First-principles data

Q: What does PET-OMAD-S (machine-learned potential) give for Al7InP3As2Sb3 (Pm, No. 6)?
A: The E_f is -0.29 eV atom⁻¹.

Q: What does rev-vdW-DF2 give for FeCl2 (R-3m, No. 166)?
A: The volume is 20.3 Å³ per atom.
Experimentally, it has a volume of 21.91 Å³/atom (diffraction).